{"compound": "PbSi2N4", "space_group": "I-42d, #122", "method": "DFT (PBE)", "remark": "doubtful", "hole effective mass m_h* harmonically averaged over directions [m0]": 2.304}
{"compound": "GeSiO4", "space_group": "P21", "system": "+0.8% uniaxial strain along [001]", "method": "DFT (PBEsol)", "remark": "doubtful", "hole effective mass m_h* harmonically averaged over directions [m0]": 2.774}
{"compound": "TiHfSr2O6", "space_group": "P4/mmm, #123", "method": "PBE+U", "remark": "doubtful", "hole effective mass m_h* harmonically averaged over directions [m0]": 1.235}
{"compound": "ordered Si0.5Ge2.5N4", "space_group": "Pm, #6", "system": "uniaxial strain ∥ [010]: +0.8%", "method": "DFT (PBE)", "remark": "doubtful", "hole effective mass m_h* harmonically averaged over directions [m0]": 1.698}
{"compound": "CdAl2O4", "space_group": "I-4", "system": "at 4 GPa", "method": "DFT (PBEsol)", "remark": "doubtful", "hole effective mass m_h* harmonically averaged over directions [m0]": 8.505}
{"compound": "Sn5CdS6", "space_group": "Pm, #6", "system": "(010) biaxial strain, ε = +0.75%", "method": "DFT (r2SCAN)", "hole effective mass m_h* harmonically averaged over directions [m0]": 0.365}
{"compound": "Sn3CdS4", "space_group": "C2/m", "method": "rev-vdW-DF2", "remark": "doubtful: the gap is so narrow that the bands may be inverted", "hole effective mass m_h* harmonically averaged over directions [m0]": 0.243}
{"compound": "GeSc4Te7", "space_group": "P-3m1, #164", "method": "DFT (PBEsol)", "hole effective mass m_h* harmonically averaged over directions [m0]": 0.433}
{"compound": "Al3Ga2P3As2", "space_group": "Cm, #8", "method": "DFT (LDA)", "hole effective mass m_h* harmonically averaged over directions [m0]": 0.241}
{"compound": "3R-WS2", "space_group": "R3m, #160", "system": "uniaxial strain ∥ [0001]: +2%", "measured": "WS2 (single layer, P63/mmc): hole mass = 0.39 m_e (monolayer, film, 300 K, parabolic fit of ARPES bands)", "method": "r2SCAN+D3(BJ)", "hole effective mass m_h* harmonically averaged over directions [m0]": 0.692, "strain energy [meV/atom]": 0.972, "uniaxial stress (+ tensile, − compressive) [GPa]": 0.815}
{"compound": "In2S3", "space_group": "R-3c, #167", "method": "DFT (PBEsol)", "hole effective mass m_h* harmonically averaged over directions [m0]": 0.666}
{"compound": "Sn3SSe5", "system": "freestanding sheet, isotropic in-plane strain of +2%", "method": "revPBE", "hole effective mass m_h* harmonically averaged over directions [m0]": 0.402}
{"compound": "Na2SrSnO4", "space_group": "P-6m2", "system": "-1.6% uniaxial strain along [0001]", "method": "DFT (PBE)", "remark": "doubtful: the gap is so narrow that the bands may be inverted", "hole effective mass m_h* harmonically averaged over directions [m0]": 2.988}
{"compound": "ordered AlTe0.5Se0.5", "space_group": "R3m, #160", "method": "r2SCAN+D3(BJ)", "hole effective mass m_h* harmonically averaged over directions [m0]": 0.432}
{"compound": "PdK2F4", "space_group": "P4/mmm, #123", "method": "TPSS", "remark": "doubtful", "hole effective mass m_h* harmonically averaged over directions [m0]": 1.484}
{"compound": "SnHfSe4", "space_group": "P-3m1, #164", "system": "(0001) biaxial strain, ε = -1.6%", "method": "optB88-vdW", "remark": "doubtful: the gap is so narrow that the bands may be inverted", "hole effective mass m_h* harmonically averaged over directions [m0]": 0.268}
{"compound": "half-Heusler FeTaSb", "method": "DFT (PBE)", "hole effective mass m_h* harmonically averaged over directions [m0]": 0.957, "G_VRH [GPa]": 90.07, "Young's modulus E in the Hill approximation [GPa]": 230.8, "elastic tensor component C11 [GPa]": 326.0, "elastic tensor component C12 [GPa]": 100.6}
{"compound": "Sn2CaSrO6", "space_group": "Fm-3m, #225", "method": "DFT (r2SCAN)", "remark": "doubtful", "hole effective mass m_h* harmonically averaged over directions [m0]": 1.034}
{"compound": "cubic PtK2Br6", "space_group": "Fm-3m, #225", "method": "GLLB-SC", "remark": "doubtful", "hole effective mass m_h* harmonically averaged over directions [m0]": 1.219}
{"compound": "PbZnTe2", "space_group": "R3m", "method": "DFT (PBE)", "hole effective mass m_h* harmonically averaged over directions [m0]": 0.433}
{"compound": "MoSeTe", "space_group": "R3m, #160", "system": "[1-100], [0001] shear strain component = +1.5%", "method": "PBE+D3(BJ)", "hole effective mass m_h* harmonically averaged over directions [m0]": 1.053, "strain energy [meV/atom]": 0.434, "stress in shear [GPa]": 0.436}
{"compound": "AlBN2", "space_group": "Amm2", "method": "rVV10", "remark": "doubtful", "hole effective mass m_h* harmonically averaged over directions [m0]": 1.152}
{"compound": "Hf2LaKO6", "space_group": "Pmm2, #25", "method": "DFT (r2SCAN)", "remark": "doubtful", "hole effective mass m_h* harmonically averaged over directions [m0]": 2.056}
{"compound": "AlGa3In2N6", "space_group": "P3m1, #156", "system": "(11-20) biaxial strain, ε = +0.8%", "method": "DFT (PBE)", "hole effective mass m_h* harmonically averaged over directions [m0]": 0.347, "strain energy [meV/atom]": 1.502, "average in-plane stress (tensile positive) [GPa]": 2.441}
{"compound": "NbTaK2O6", "space_group": "P4mm, #99", "method": "WC", "hole effective mass m_h* harmonically averaged over directions [m0]": 1.525}
{"compound": "ScIn5N6", "space_group": "P31m, #157", "method": "DFT (LDA)", "hole effective mass m_h* harmonically averaged over directions [m0]": 0.356}
{"compound": "TlO4Cl", "space_group": "F-43m", "system": "+0.75% biaxial strain in the (110) plane", "method": "revPBE", "remark": "doubtful", "hole effective mass m_h* harmonically averaged over directions [m0]": 3.545}
{"compound": "ZnCdGeO4", "space_group": "Imma, #74", "method": "DFT (PBE)", "remark": "doubtful", "hole effective mass m_h* harmonically averaged over directions [m0]": 2.801}
{"compound": "TaBiSr2O6", "space_group": "Pmm2, #25", "system": "at 6 GPa", "method": "vdW-DF2", "remark": "doubtful", "hole effective mass m_h* harmonically averaged over directions [m0]": 1.093}
{"compound": "BN", "space_group": "Fmm2, #42", "system": "uniaxial strain ∥ [100]: -1.2%", "method": "rev-vdW-DF2", "hole effective mass m_h* harmonically averaged over directions [m0]": 0.914, "strain energy [meV/atom]": 3.487, "uniaxial stress (+ tensile, − compressive) [GPa]": -10.27}
{"compound": "CaZrO2S", "space_group": "P4/mmm", "method": "DFT (PBEsol)", "remark": "doubtful", "hole effective mass m_h* harmonically averaged over directions [m0]": 1.601}
{"compound": "ScRbSiO4", "space_group": "P63, #173", "method": "DFT (PBE)", "remark": "doubtful", "hole effective mass m_h* harmonically averaged over directions [m0]": 2.708}